Simulation summary

Experimentally, Th2N2Te (I4/mmm) has a volume of 21.81 Å³/atom (diffraction).
Task: estimate the DFT-r2SCAN result for trigonal Th2N2Te (space group P-3m1).
Answer: volume per atom 22.0 Å³ per atom

Task: estimate the r²SCAN+U result for monoclinic Ni3Ge3V2O12 (space group C2/m).
Answer: volume per atom 10.4 Å³ per atom